First-principles data

C2F6S [No. 11], at 4 GPa by r2SCAN+D3(BJ) → cell volume per atom 11.2 Å³/atom
CdHg3Se4 [No. 160], at 0.5 GPa by HISS → cell volume per atom 28.5 Å³/atom
CsAuF6 [R-3m], +1% biaxial strain in the (0001) plane by DFT (PBEsol) → cell volume per atom 19.1 Å³/atom
Al5P2AsN2 [No. 119] by mBEEF → cell volume per atom 15.9 Å³/atom
Sc3AlN4 [Pm-3m], at 5 GPa by SOGGA11 → cell volume per atom 10.5 Å³/atom
K4HCl2Br [No. 10] by vdW-DF-cx → cell volume per atom 31.0 Å³/atom
V2PdCuS4 [No. 164] by DFT (r2SCAN) → cell volume per atom 15.9 Å³/atom
Zn2PN3 [Cmc21], -2% uniaxial strain along [100] by DFT (r2SCAN) → cell volume per atom 10.3 Å³/atom
TiZn5 [P2/m] by PET-OMat-S (machine-learned potential) → cell volume per atom 15.0 Å³/atom
triberyllium dinitride (Be3N2) [No. 194], +2.4% biaxial strain in the (0001) plane by DFT (PBEsol) → cell volume per atom 7.0 Å³/atom [expt.: unstrained Be3N2 (Ia-3): volume = 6.75 Å³/atom (diffraction)]
CsLi2AsBr6 [No. 148] by r2SCAN+SOC → cell volume per atom 34.5 Å³/atom
Mg2Cd3S5 [No. 160] by rev-vdW-DF2 → cell volume per atom 24.4 Å³/atom